DFT results

Ba$_{2}$O$_{6}$SnZr in Fm$\bar{3}$m, no. 225 was studied in r2SCAN, where its Poisson's ratio (Hill average) equals 0.245, its longitudinal speed of sound in a polycrystal equals 6.663 km/s, its transverse speed of sound in a polycrystal equals 3.870 km/s and its elastic Debye temperature equals 524.4 K.
double perovskite Ba$_{2}$O$_{6}$ScTa in Fm$\bar{3}$m, no. 225 was studied in PBEsol, where its Poisson's ratio (Hill average) equals 0.244, its longitudinal speed of sound in a polycrystal equals 6.425 km/s, its transverse speed of sound in a polycrystal equals 3.736 km/s and its elastic Debye temperature equals 514.8 K.
pyrite-type SnO2 in Pa-3 was studied in r2SCAN, where its Poisson's ratio (Hill average) equals 0.281, its longitudinal speed of sound in a polycrystal equals 7.176 km/s, its transverse speed of sound in a polycrystal equals 3.961 km/s and its elastic Debye temperature equals 588.9 K. Experimentally, SnO2 (P42/mnm) has a Poisson's ratio of 0.29 (298 K) and a transverse speed of sound of 3.81 km/s. Experimentally, SnO2 (rutile, P42/mnm) has a longitudinal speed of sound of 7.02 km/s and a Debye temperature of 563 K.
Within PBEsol, cubic CdCl$_{3}$Cs is found to have a Poisson's ratio (Hill average) of 0.304, a longitudinal speed of sound in a polycrystal of 3.711 km/s, a transverse speed of sound in a polycrystal of 1.971 km/s and an elastic Debye temperature of 215.3 K.
zinc-blende Si$_{0.5}$Ge$_{0.5}$ was studied in LDA, where its Poisson's ratio (Hill average) equals 0.220, its Vickers hardness (empirical estimate) equals 8.758 GPa, its longitudinal speed of sound in a polycrystal equals 6.387 km/s, its transverse speed of sound in a polycrystal equals 3.826 km/s and its elastic Debye temperature equals 456.0 K.
Within PBEsol, Mg2FeH6 in Fm-3m is found to have a Poisson's ratio (Hill average) of 0.194, a longitudinal speed of sound in a polycrystal of 7.709 km/s, a transverse speed of sound in a polycrystal of 4.752 km/s and an elastic Debye temperature of 813.4 K.
Within PBEsol, AuCuIrTi in Pmmm, no. 47 is found to have a Poisson's ratio (Hill average) of 0.360, a longitudinal speed of sound in a polycrystal of 4.584 km/s, a transverse speed of sound in a polycrystal of 2.143 km/s and an elastic Debye temperature of 296.1 K.
Within PBEsol, AgIn$_{2}$Zn in Amm2, no. 38 is found to have a Poisson's ratio (Hill average) of 0.354, a longitudinal speed of sound in a polycrystal of 3.313 km/s, a transverse speed of sound in a polycrystal of 1.576 km/s and an elastic Debye temperature of 193.7 K.
CoGeSn in F$\bar{4}$3m, no. 216 was studied in LDA, where its Poisson's ratio (Hill average) equals 0.367, its longitudinal speed of sound in a polycrystal equals 4.636 km/s, its transverse speed of sound in a polycrystal equals 2.122 km/s and its elastic Debye temperature equals 280.4 K.
Ce3CrN in Pm-3m was studied in PBEsol, where its Poisson's ratio (Hill average) equals 0.373, its longitudinal speed of sound in a polycrystal equals 3.689 km/s, its transverse speed of sound in a polycrystal equals 1.661 km/s and its elastic Debye temperature equals 200.1 K.
InOSc$_{3}$ in Pm$\bar{3}$m, no. 221 was studied in r2SCAN, where its Poisson's ratio (Hill average) equals 0.240, its longitudinal speed of sound in a polycrystal equals 6.210 km/s, its transverse speed of sound in a polycrystal equals 3.630 km/s and its elastic Debye temperature equals 461.2 K.
Within HSE06, W3Ir in Pm-3n is found to have a Poisson's ratio (Hill average) of 0.301, a longitudinal speed of sound in a polycrystal of 5.277 km/s, a transverse speed of sound in a polycrystal of 2.816 km/s and an elastic Debye temperature of 376.4 K.
Within PBEsol, rock-salt CsBr in Fm-3m is found to have a Poisson's ratio (Hill average) of 0.304, a longitudinal speed of sound in a polycrystal of 2.302 km/s, a transverse speed of sound in a polycrystal of 1.220 km/s and an elastic Debye temperature of 113.0 K. Experimentally, CsBr (CsCl structure, Pm-3m) has a transverse speed of sound of 1.393 km/s (polycrystal, derived from elastic constants and density, VRH average) and a Debye temperature of 136.6 K (300 K, from elastic constants, Hill average of single-crystal constants). Experimentally, CsBr (CsCl type, Pm-3m) has a longitudinal speed of sound of 2.478 km/s (single crystal, 298 K, Hill average of single-crystal constants, ultrasonic pulse). Experimentally, CsBr (Pm-3m) has a Poisson's ratio of 0.259 (polycrystal, 300 K, Hill average computed from single-crystal elastic constants).
ordered Sr$_{0.5}$Ca$_{0.5}$Cd in Amm2, no. 38 was studied in PBEsol, where its Poisson's ratio (Hill average) equals 0.319, its longitudinal speed of sound in a polycrystal equals 3.063 km/s, its transverse speed of sound in a polycrystal equals 1.581 km/s and its elastic Debye temperature equals 167.2 K.
Within PBEsol, Rb2MgCdF6 in Fm-3m is found to have a Poisson's ratio (Hill average) of 0.288, a longitudinal speed of sound in a polycrystal of 4.934 km/s, a transverse speed of sound in a polycrystal of 2.693 km/s and an elastic Debye temperature of 361.8 K.
Within PBEsol, gamma-CuBr in F-43m is found to have a Poisson's ratio (Hill average) of 0.394, a longitudinal speed of sound in a polycrystal of 3.622 km/s, a transverse speed of sound in a polycrystal of 1.512 km/s and an elastic Debye temperature of 182.3 K. In experiments on it, the longitudinal speed of sound is 3.33 km/s (single crystal, low temperature, resonant Brillouin scattering) and the Debye temperature is 207 K (300 K).
Within PBEsol, Ba$_{2}$SiZn in Amm2, no. 38 is found to have a Poisson's ratio (Hill average) of 0.303, a longitudinal speed of sound in a polycrystal of 2.837 km/s, a transverse speed of sound in a polycrystal of 1.508 km/s and an elastic Debye temperature of 158.8 K.
Ti3GaC in Pm-3m was studied in SG4, where its Poisson's ratio (Hill average) equals 0.233, its longitudinal speed of sound in a polycrystal equals 7.595 km/s, its transverse speed of sound in a polycrystal equals 4.481 km/s and its elastic Debye temperature equals 613.4 K.
WMoSiN in Pmm2 was studied in PBEsol, where its Poisson's ratio (Hill average) equals 0.336, its longitudinal speed of sound in a polycrystal equals 6.148 km/s, its transverse speed of sound in a polycrystal equals 3.053 km/s and its elastic Debye temperature equals 438.5 K.
SrPbF6 in Fm-3m was studied in PBEsol, where its Poisson's ratio (Hill average) equals 0.335.
Within PBEsol, CSc$_{6}$Sn$_{2}$ in Fm$\bar{3}$m, no. 225 is found to have a Poisson's ratio (Hill average) of 0.245, a longitudinal speed of sound in a polycrystal of 5.580 km/s, a transverse speed of sound in a polycrystal of 3.242 km/s and an elastic Debye temperature of 394.7 K.
HfScZr$_{2}$ in Cmmm, no. 65 was studied in PBEsol, where its Poisson's ratio (Hill average) equals 0.305, its longitudinal speed of sound in a polycrystal equals 4.308 km/s, its transverse speed of sound in a polycrystal equals 2.280 km/s and its elastic Debye temperature equals 270.3 K.
Within PBEsol, NiPtRuTa in Pmmm, no. 47 is found to have a Poisson's ratio (Hill average) of 0.285, a longitudinal speed of sound in a polycrystal of 5.434 km/s, a transverse speed of sound in a polycrystal of 2.980 km/s and an elastic Debye temperature of 411.7 K.
Within LDA, Ba$_{2}$NbO$_{6}$Zr in Fm$\bar{3}$m, no. 225 is found to have a Poisson's ratio (Hill average) of 0.279, a longitudinal speed of sound in a polycrystal of 6.898 km/s, a transverse speed of sound in a polycrystal of 3.818 km/s and an elastic Debye temperature of 526.8 K.
CaF$_{6}$Pd in Fm$\bar{3}$m, no. 225 was studied in HSE06, where its Poisson's ratio (Hill average) equals 0.326.
K$_{2}$O$_{6}$TaTi in Fm$\bar{3}$m, no. 225 was studied in PBEsol, where its Poisson's ratio (Hill average) equals 0.249, its longitudinal speed of sound in a polycrystal equals 7.651 km/s, its transverse speed of sound in a polycrystal equals 4.425 km/s and its elastic Debye temperature equals 632.8 K.
AlZnZr$_{2}$ in Pmmm, no. 47 was studied in PBEsol, where its Poisson's ratio (Hill average) equals 0.322, its longitudinal speed of sound in a polycrystal equals 5.211 km/s, its transverse speed of sound in a polycrystal equals 2.672 km/s and its elastic Debye temperature equals 338.4 K.
GeIr in P2$_{1}$3, no. 198 was studied in PBEsol, where its Poisson's ratio (Hill average) equals 0.382, its longitudinal speed of sound in a polycrystal equals 4.481 km/s, its transverse speed of sound in a polycrystal equals 1.960 km/s and its elastic Debye temperature equals 270.9 K. As measured, GeIr (Pnma) has a Debye temperature of 160 K (polycrystal, calorimetric, T^3 term of normal-state low-temperature heat capacity).
Cs2SrCdCl6 in Fm-3m was studied in PBEsol, where its Poisson's ratio (Hill average) equals 0.321, its longitudinal speed of sound in a polycrystal equals 3.520 km/s, its transverse speed of sound in a polycrystal equals 1.808 km/s and its elastic Debye temperature equals 190.8 K.
Within PBEsol, ordered Ta$_{0.25}$Nb$_{0.75}$ in P2/m, no. 10 is found to have a Poisson's ratio (Hill average) of 0.390, a longitudinal speed of sound in a polycrystal of 4.778 km/s, a transverse speed of sound in a polycrystal of 2.029 km/s and an elastic Debye temperature of 262.7 K.
CTaZr$_{3}$ in Pm$\bar{3}$m, no. 221 was studied in HSE06, where its Poisson's ratio (Hill average) equals 0.264, its longitudinal speed of sound in a polycrystal equals 5.762 km/s, its transverse speed of sound in a polycrystal equals 3.264 km/s and its elastic Debye temperature equals 407.1 K.
B$_{2}$MoSc in Amm2, no. 38 was studied in PBEsol, where its Poisson's ratio (Hill average) equals 0.181, its longitudinal speed of sound in a polycrystal equals 8.533 km/s, its transverse speed of sound in a polycrystal equals 5.324 km/s and its elastic Debye temperature equals 781.4 K.